DFT results

With r2SCAN, we obtain for monoclinic Ca2P2Se6 (space group P2_1/c) a volume per atom of 25.3 Å3/atom. Experimentally, Ca2P2Se6 (P21/c) has a volume of 24.90 Å³/atom (diffraction).
Calculations on rhombohedral Rh3Tl2S2 (space group R-3m) with r2SCAN yield a volume per atom of 18.8 Å3/atom.
Calculations on triclinic C6H10N4O8S2Zn (space group P-1) with r²SCAN+rVV10 yield a volume per atom of 9.7 Å3/atom. As measured, C6H10N4O8S2Zn (P-1) has a volume of 10.07 Å³/atom (298 K, diffraction).
With r2SCAN, we obtain for Zn2Sc2O5 (space group R3m) a volume per atom of 12.2 Å3/atom.
With r2SCAN, we obtain for tetragonal BaSrF4 (space group I4_1/amd) a volume per atom of 17.9 Å3/atom.
Calculations on cubic Ni4TiGeO8 (space group F-43m) with r²SCAN+U yield a volume per atom of 10.2 Å3/atom.
With r2SCAN, we obtain for monoclinic KZn(BH4)Cl2 (space group P2_1/m) a volume per atom of 17.3 Å3/atom.
With r²SCAN+rVV10, we obtain for rhombohedral NaLaSe2 (space group R-3m) a volume per atom of 28.0 Å3/atom.
With r2SCAN, we obtain for InGaO2 (space group R-3m) a volume per atom of 12.6 Å3/atom.
With r2SCAN, we obtain for orthorhombic Pb3ZrF10 (space group Cmcm) a volume per atom of 14.4 Å3/atom. When Pb3ZrF10 (Cmcm) is measured, the volume is 14.49 Å³/atom (diffraction).
Calculations on SrLaAl3O7 (space group Cmm2) with r2SCAN yield a volume per atom of 13.6 Å3/atom.
Calculations on hexagonal Ti5P3 (space group P6_3/mcm) with r2SCAN yield a volume per atom of 14.4 Å3/atom.
Calculations on LaNiO3 (space group R-3c) with r²SCAN+U yield a volume per atom of 11.4 Å3/atom. Measurements on it find a volume of 11.25 Å³/atom (diffraction).
Calculations on w-BN (space group P63mc) with r2SCAN yield a volume per atom of 5.9 Å3/atom. As measured, BN (F-43m) has a volume of 5.91 Å³/atom (diffraction).
Calculations on B2AsP (space group I-42d) with r2SCAN yield a volume per atom of 12.6 Å3/atom.
Calculations on cubic AuIr5S8 (space group F-43m) with r2SCAN yield a volume per atom of 17.7 Å3/atom.
Calculations on hexagonal CaPd3In2 (space group P6_3/mmc) with r2SCAN yield a volume per atom of 19.4 Å3/atom.
Calculations on Ti5C4O (space group R-3m) with r2SCAN yield a volume per atom of 10.1 Å3/atom.
With r²SCAN+U, we obtain for monoclinic CoGe2F6 (space group C2/c) a volume per atom of 14.8 Å3/atom.
With r2SCAN, we obtain for UCuPO (space group P4/nmm) a volume per atom of 14.8 Å3/atom. Experiment gives UCuPO (P4/nmm) a volume of 14.70 Å³/atom (153 K, diffraction).
With r2SCAN, we obtain for ZnInGaS4 (space group I-4) a volume per atom of 22.8 Å3/atom.
Calculations on CsGaS2-mC16 with r²SCAN+rVV10 yield a volume per atom of 30.2 Å3/atom. In the lab, it shows a volume of 30.83 Å³/atom (diffraction).
With r²SCAN+U, we obtain for cubic Ba2FeRuO6 (space group Fm-3m) a volume per atom of 12.9 Å3/atom.
With r²SCAN+U, we obtain for triclinic V4O7F5 (space group P1) a volume per atom of 12.4 Å3/atom.
With r²SCAN+rVV10, we obtain for monoclinic iodosyl sulfate (space group C2/c) a volume per atom of 15.9 Å3/atom.
With r2SCAN, we obtain for monoclinic K3GdV2O8 (space group P2_1/m) a volume per atom of 15.5 Å3/atom.
Calculations on kyanite-type Al2GeO5 (space group P-1) with r2SCAN yield a volume per atom of 9.7 Å3/atom.
Calculations on monoclinic ditantalum pentoxide (space group Cm) with r2SCAN yield a volume per atom of 12.8 Å3/atom. In experiments on Ta2O5 (Pmmm), the volume is 12.73 Å³/atom (diffraction).
Calculations on orthorhombic Ba3Cu2O5 (space group Immm) with r2SCAN yield a volume per atom of 16.2 Å3/atom.
With r²SCAN+U, we obtain for Ba2NiTeO6 (space group R-3m) a volume per atom of 14.0 Å3/atom. Measurements on it find a volume of 13.87 Å³/atom (diffraction).
Calculations on monoclinic Cu2HgSiTe2Se2 (space group C2) with r²SCAN+rVV10 yield a volume per atom of 24.8 Å3/atom.
With r2SCAN, we obtain for Ca2Sn3O8 (space group P63mc) a volume per atom of 14.2 Å3/atom.